Computed values

Ba2CuWO6 (space group I4/mmm) was studied in DFT-r2SCAN, where its largest atomic moment equals 0.68 μB, its magnetisation equals 0.00 T and its lead of parallel spins over the best other order equals -33 meV per magnetic atom.
Within DFT-r2SCAN, GaCrO₃ (space group C2/m) is found to have a largest atomic moment of 2.41 μB, a magnetisation of 0.00 T and a lead of parallel spins over the best other order of -4 meV per magnetic atom.
Within r2SCAN+rVV10, MnTa₃S₆ (space group P6₃/mcm) is found to have a largest atomic moment of 4.11 μB, a magnetisation of 0.28 T, a size of the spin polarisation at Fermi level of 43 % and a lead of parallel spins over the best other order of 17 meV per magnetic atom.
V₁₇S₃₂ (space group P1̄) was studied in DFT-r2SCAN, where its largest atomic moment equals 1.71 μB, its magnetisation equals 0.27 T and its lead of parallel spins over the best other order equals 7 meV per magnetic atom.
Within r2SCAN+U, Na₃Dy₄Cu₂₄NiO₃₂ (space group R3̄) (remark: 4f moments left out; the magnetic order is undecided) is found to have a largest atomic moment of 1.73 μB, a magnetisation of 0.01 T and a size of the spin polarisation at Fermi level of 17 %.
Cs₈Mo₃O₁₂(AsO₄) (space group P2₁) was studied in r2SCAN+U (remark: the magnetic order is undecided), where its largest atomic moment equals 0.44 μB, its magnetisation equals 0.02 T and its lead of parallel spins over the best other order equals 0.0 meV per magnetic atom.
Ca₂Gd₃Bi₃TeO₁₃ (space group C2/m) was studied in DFT-r2SCAN (remark: the magnetic order is undecided), where its largest atomic moment equals 6.87 μB, its magnetisation equals 0.00 T and its lead of parallel spins over the best other order equals -2 meV per magnetic atom.
GaVI₂Br (space group Pnma) was studied in r2SCAN+rVV10, where its largest atomic moment equals 2.55 μB, its magnetisation equals 0.00 T and its lead of parallel spins over the best other order equals -7 meV per magnetic atom.
Ni2Pt (space group I4/mmm) was studied in DFT-r2SCAN (remark: the magnetic order is undecided), where its largest atomic moment equals 0.88 μB, its magnetisation equals 0.57 T, its size of the spin polarisation at Fermi level equals 67 % and its lead of parallel spins over the best other order equals 3 meV per magnetic atom.
CrSnNbO6 (space group P42nm) was studied in DFT-r2SCAN, where its largest atomic moment equals 2.41 μB, its magnetisation equals 0.00 T and its lead of parallel spins over the best other order equals -4 meV per magnetic atom.
Within r2SCAN+rVV10, NbSeS (space group Pnma) (remark: the magnetic order is undecided) is found to have a largest atomic moment of 0.46 μB, a magnetisation of 0.15 T, a size of the spin polarisation at Fermi level of 68 % and a lead of parallel spins over the best other order of 0.0 meV per magnetic atom.
Li₂VF₆ (space group P1̄) was studied in r2SCAN+rVV10 (remark: the magnetic order is undecided), where its largest atomic moment equals 0.79 μB, its magnetisation equals 0.13 T and its lead of parallel spins over the best other order equals 0.0 meV per magnetic atom.
layered LiCrO2 (space group R-3m) was studied in DFT-r2SCAN, where its largest atomic moment equals 2.37 μB, its magnetisation equals 0.00 T and its lead of parallel spins over the best other order equals -66 meV per magnetic atom. Experimentally, it has an ordered moment of 2.68 μB (for Cr, neutron diffraction).
SrLa₁₂Sn₂TcO₂₄ (space group R3) was studied in DFT-r2SCAN (remark: the magnetic order is undecided), where its largest atomic moment equals 1.73 μB, its magnetisation equals 0.05 T and its lead of parallel spins over the best other order equals 0.0 meV per magnetic atom.
Within DFT-r2SCAN, Fe₆Ga (space group R3̄m) is found to have a largest atomic moment of 2.77 μB, a magnetisation of 2.13 T, a size of the spin polarisation at Fermi level of 22 % and a lead of parallel spins over the best other order of 68 meV per magnetic atom.
Within DFT-r2SCAN, FeNi₂ (space group I4/mmm) is found to have a largest atomic moment of 2.97 μB, a magnetisation of 1.50 T, a size of the spin polarisation at Fermi level of 55 % and a lead of parallel spins over the best other order of 51 meV per magnetic atom. Experiment gives FeNi2 (alloy, Fm-3m) a saturation moment per atom of 1.444 μB (2 K, SQUID).
Within r2SCAN+U, K₂Ba(VO)₂(P₂O₇)₂ (space group Cm) (remark: the magnetic order is undecided) is found to have a largest atomic moment of 0.71 μB, a magnetisation of 0.00 T and a lead of parallel spins over the best other order of 0.0 meV per magnetic atom.
Within DFT-r2SCAN, Co7Ni (space group Fm-3m) is found to have a largest atomic moment of 1.98 μB, a magnetisation of 1.85 T, a size of the spin polarisation at Fermi level of 68 % and a lead of parallel spins over the best other order of 117 meV per magnetic atom.
CoNi₂Ga₃ (space group P3̄m1) was studied in DFT-r2SCAN, where its largest atomic moment equals 1.25 μB, its magnetisation equals 0.00 T, its size of the spin polarisation at Fermi level equals 0.00 % and its lead of parallel spins over the best other order equals -12 meV per magnetic atom.
Sc₃Co₄Sn (space group R3̄m) was studied in DFT-PBEsol (remark: the magnetic order is undecided), where its largest atomic moment equals 0.42 μB, its magnetisation equals 0.10 T, its size of the spin polarisation at Fermi level equals 92 % and its lead of parallel spins over the best other order equals 2 meV per magnetic atom.
Within DFT-r2SCAN, EuAg₃MgIr₃(SO₄)₈ (space group C2/m) (remark: the magnetic order is undecided) is found to have a largest atomic moment of 6.74 μB, a magnetisation of 0.14 T and a lead of parallel spins over the best other order of 0.0 meV per magnetic atom.
Ac₂AlVO₆ (space group I4/mmm) was studied in DFT-HSE06, where its largest atomic moment equals 1.49 μB, its magnetisation equals 0.00 T and its lead of parallel spins over the best other order equals -11 meV per magnetic atom.
Within r2SCAN+U, CaCu2O3 (space group Pmmn) is found to have a largest atomic moment of 0.60 μB, a magnetisation of 0.00 T and a lead of parallel spins over the best other order of -121 meV per magnetic atom. When it is measured, the ordered moment is 0.2 μB (for Cu).
Within DFT-r2SCAN, Co₃RuPd₂ (space group P4mm) is found to have a largest atomic moment of 2.13 μB, a magnetisation of 1.23 T, a size of the spin polarisation at Fermi level of 33 % and a lead of parallel spins over the best other order of 6 meV per magnetic atom.
Within DFT-r2SCAN, CaFe₃Ga₂ (space group P6/mmm) (remark: the magnetic order is undecided) is found to have a largest atomic moment of 2.56 μB, a magnetisation of 0.84 T, a size of the spin polarisation at Fermi level of 47 % and a lead of parallel spins over the best other order of 2 meV per magnetic atom.
Within r2SCAN+rVV10, Ba₃La₁₃Bi₁₂ (space group R3) is found to have a largest atomic moment of 0.32 μB, a magnetisation of 0.10 T, a size of the spin polarisation at Fermi level of 59 % and a lead of parallel spins over the best other order of 22 meV per magnetic atom.
Within DFT-r2SCAN, W₂Co₃Si (space group P6₃/mmc) (remark: the magnetic order is undecided) is found to have a largest atomic moment of 0.22 μB, a magnetisation of 0.13 T, a size of the spin polarisation at Fermi level of 18 % and a lead of parallel spins over the best other order of 3 meV per magnetic atom.
Within r2SCAN+U, Y8W11O46 (space group P2) (remark: the magnetic order is undecided) is found to have a largest atomic moment of 0.84 μB, a magnetisation of 0.03 T and a lead of parallel spins over the best other order of 0.0 meV per magnetic atom.
Within DFT-r2SCAN, Ti₄C₃Bi (space group P2₁/m) (remark: the magnetic order is undecided) is found to have a largest atomic moment of 0.20 μB, a magnetisation of 0.00 T, a size of the spin polarisation at Fermi level of 0.00 % and a lead of parallel spins over the best other order of -2 meV per magnetic atom.
Within PBE0, Ba₂₃Sr₆CuO₃₀ (space group P1) (remark: the magnetic order is undecided) is found to have a largest atomic moment of 0.67 μB and a magnetisation of 0.01 T.
Within r2SCAN+rVV10, CsY6Ni3Si3Cl6 (space group P-62m) (remark: the magnetic order is undecided) is found to have a largest atomic moment of 0.09 μB, a magnetisation of 0.03 T, a size of the spin polarisation at Fermi level of 22 % and a lead of parallel spins over the best other order of 0.0 meV per magnetic atom.
Within r2SCAN+U, Co₂(SeO₃)F₂ (space group Pnma) is found to have a largest atomic moment of 2.63 μB, a magnetisation of 0.00 T and a lead of parallel spins over the best other order of -10 meV per magnetic atom.